HSE06 gives Pt2Zn4GaSi (P-6) (remark: doubtful: it includes the strain energy of another functional's geometry) an energy relative to the P-6m2 order of -19.09 meV/atom. optB86b-vdW gives C18H16O4S2 (P21/c) a mean electron effective mass of 8.68 m_e. HSE06 gives Li2SiF6 (lithium hexafluorosilicate) (P321) (in the unit cell of Li2GeF6) a calculated band gap of 10.6 eV. r2SCAN gives InNSc2 (R-3m) (ε_[0001] = +2%, uniaxial) a density of states within about 0.2 eV of the Fermi level of 0.498 states/eV per atom, a mean Fermi velocity of 4.717 10⁵ m/s, an energy relative to the unstrained cell of 3.971 meV/atom and a uniaxial stress, positive in tension of 3.830 GPa. HSE06 gives Gd2CuO4 (gadolinium cuprate) (I4/mmm) (pressure: 4 GPa) (remark: doubtful: a missing or small moment may come from starting with too little spin, or none) a calculated band gap of 0.0 eV. Experiment gives Gd2CuO4 (I4/mmm) at ambient pressure a band gap of 1.41 eV (powder, diffuse reflectance). PBEsol predicts that MnRh7 (Fm-3m) has a calculated band gap of 0.0 eV. LDA gives C12H4Cl4S4 (P2_1/c) (pressure: 2 GPa) a hole mass (harmonic mean over directions) of 4.978 m_e. r2SCAN gives AuInTi6 (Pm-3) (pressure: 1.5 GPa) a volume of 17 Å³/atom.